formula & symmetry & case & experiment & method & remark & result \\
\hline
AlGaO$_{3}$ (11$\bar{2}$0) surface & R$\bar{3}$ & 4.9 Å film & - & GGA-PBE & - & surface formation energy 1.49 J/m^2 \\
AlInO$_{3}$ & R3m & - & - & r²SCAN & - & computed largest gap near E$_{F}$ 2.654 eV; computed occupied-unoccupied gap 2.654 eV \\
TlLuAsCl & R3m & - & - & SevenNet-0+D3(BJ) (machine-learned potential) & - & frequency of the lowest Γ-point optical mode (negative values denote imaginary frequencies) 45.63 1/cm \\
PdCo (001) surface & C2/m & 13.1 Å film & bulk Pd0.5Co0.5 (alloy): band gap 0 eV (metallic, no gap) & BLYP & - & computed electronic band gap 0.00 eV \\
B$_{2}$PN & P$\bar{4}$m2 & - & - & GGA-PBE & - & mixing enthalpy with respect to F$\bar{4}$3m BN and F$\bar{4}$3m BP 528.3 meV atom⁻¹ \\
NbTa$_{5}$As$_{2}$P$_{4}$ & Cm & - & - & MACE-MPA-0 (machine-learned potential) & - & polycrystalline shear modulus in the Voigt-Reuss-Hill approximation 124.5 GPa; VRH-averaged elastic modulus E 311.2 GPa; maximum phonon frequency at Γ (simulation cell) 351.0 1/cm; mixing enthalpy with respect to Cm Nb$_{3}$AsP$_{2}$ and Cm Ta$_{3}$AsP$_{2}$ 3.016 meV atom⁻¹; Poisson's ratio (Hill) 0.249; longitudinal sound velocity v$_{l}$ (polycrystalline) 5.850 km/s \\
Mo$_{3}$NbTe$_{8}$ & Pm & - & - & r²SCAN+D3(BJ)-ATM & doubtful: it includes the strain energy of another functional's geometry & formation enthalpy -0.34 eV atom⁻¹ \\
Ga$_{2}$In$_{3}$As$_{5}$ (100) surface & I$\bar{4}$m2 & 6.4 Å film & - & GGA-PBE & - & average nearest-neighbor distance ⟨d$_{NN}$⟩ 2.583 Å; film thickness t from the outermost nuclear positions 4.886 Å; shortest interatomic contact 2.494 Å \\
GeSi$_{2}$ (11$\bar{2}$0) surface & P$\bar{3}$m1 & 5.8 Å film, hydrogen-capped & - & DFT-LDA & - & E$_{vac}$ − E$_{VBM}$ 4.83 eV \\
Al$_{2}$CuCo (110) surface & P4/mmm & 4.0 Å film & - & GGA-PBEsol & - & density of states within about 0.2 eV of the Fermi energy 0.718 states/eV per atom; spin polarization P close to the Fermi level -37.65 %; maximum local spin moment 0.737 μ_B \\
chromium & Im$\bar{3}$m & - & - & rev-vdW-DF2 & - & density of states within about 0.4 eV of the Fermi energy 0.808 states/eV per atom \\
Sb$_{4}$SeTe$_{5}$ & Cm & - & - & GLLB-SC & - & electron effective mass m* 0.16 m0 \\
In$_{3}$Se$_{2}$S & - & 2D sheet & - & r²SCAN & - & formation enthalpy -0.67 eV atom⁻¹ \\
SnPbSSe & P3m1 & P$_{\mathrm{Se}}$ defect, 1 in 9 & - & rev-vdW-DF2 & - & cell length a 4.088 Å; c-axis length 7.573 Å; average of the 3 shortest interatomic distances from the doping site 2.729 Å; change in average atomic volume -2.063 % \\
ferroferric oxide & I4$_{1}$/amd & Ni$_{\mathrm{Fe}}$ defect (4-fold site), 1 in 12 & - & GGA-PBE & not the ground state; doubtful & density of states within about 0.4 eV of the Fermi energy 0.980 states/eV per atom; spin polarization P close to the Fermi level -24.40 %; total spin moment per cell 45.83 μ_B; maximum local spin moment 3.826 μ_B \\
Au4NI & I-4m2 & (100) surface, 10.8 Å film & - & GGA-PBEsol & - & surface formation energy 0.60 J/m^2 \\
cesium bromide & I4/mmm & Te$_{\mathrm{Br}}$ defect, under -1.5% of biaxial strain in the (001) plane, 1 in 16 & - & GGA-PBE & - & total spin moment per cell 1 μ_B \\
W2Mo5 & - & (001) film, about 10 Å thick ({411} on the underlying cubic axes) & - & GGA-PBE & - & density of states within about 0.2 eV of the Fermi energy 0.877 states/eV per atom \\
Ti3C2Si & P63/mmc & Ge substituting for Si, 1 in 8 & - & GGA-PBE & - & density of states within about 0.4 eV of the Fermi energy 0.309 states/eV per atom \\
AlInCO (11$\bar{2}$0) surface & P3m1 & 3.4 Å film & - & GGA-PBE & - & electron affinity 4.45 eV \\
Zn$_{3}$Mg$_{2}$S$_{5}$ & Cm & neutral Mg$_{\mathrm{Zn}}$ defect (site 3 of 3), 30-atom cell, from the pure elements & - & PET-MAD-S 1.6+D3(BJ) (machine-learned potential) & - & formation enthalpy -1.32 eV \\
monoclinic Cd₃SSeTe & #8 & - & - & SevenNet-l3i5 (machine-learned potential) & - & formation enthalpy -0.57 eV atom⁻¹ \\
GaInO$_{3}$ & Cm & neutral V$_{\mathrm{In}}$ defect (6-fold site), 30-atom cell & undoped GaInO3 (β-Ga2O3 type, C2/m): band gap 3.3 eV (approximate) & r²SCAN+rVV10 & doubtful & computed largest gap near E$_{F}$ 0.672 eV \\
Ga$_{4}$In$_{2}$SeS$_{5}$ & - & neutral V$_{\mathrm{S}}$ defect (site 1 of 5) in a sheet, 36-atom cell & - & GGA-PBE & doubtful & electron affinity 4.80 eV \\
ZrHf$_{3}$Se$_{8}$ & C2/m & 2D sheet, 1 layer & - & r²SCAN+D3(BJ) & - & average nearest-neighbor distance ⟨d$_{NN}$⟩ 2.667 Å; separation of the outermost nuclei along the surface normal 3.115 Å; cell length a 6.511 Å; lattice parameter b 7.538 Å \\
cubic titanium hydride & - & F$_{\mathrm{H}}$ defect, 1 in 16 & - & DFT-LDA & doubtful: it includes the strain energy of another functional's geometry & ΔE$_{sub}$ -2.14 eV \\
H2MnO2 & C2/m & Cu substituting for Mn, 1 in 6 & - & rev-vdW-DF2 & - & cell length a 5.674 Å; lattice parameter b 3.308 Å; c-axis length 4.610 Å; average of the 6 shortest interatomic distances from the doping site 2.202 Å; change in average atomic volume -1.475 % \\
KBi2 & Fd-3m & - & - & GGA-PBEsol & doubtful: the k-mesh, or the interpolation on it, may be too coarse & density of states within about 0.4 eV of the Fermi energy 0.291 states/eV per atom \\
Mg2CdZnO4 & Amm2 & - & - & GGA-PBE & - & V/N 13.9 Å³/atom \\
IGZO (11$\bar{2}$0) surface & R3m & 8.4 Å film & - & GGA-PBEsol & - & electron affinity 4.97 eV \\
zinc-blende GaP & F-43m & (110) surface, 15.6 Å film & electron affinity 3.74 eV ((110) face, photoemission ionisation energy less the band gap) & HSE06@PBE & - & electron affinity 3.92 eV \\
βII-lithium orthovanadate & - & neutral Vac$_{\mathrm{Li}}$ defect (site 1 of 2), 32-atom cell, from the pure elements & - & GGA-PBEsol & - & formation enthalpy 5.46 eV \\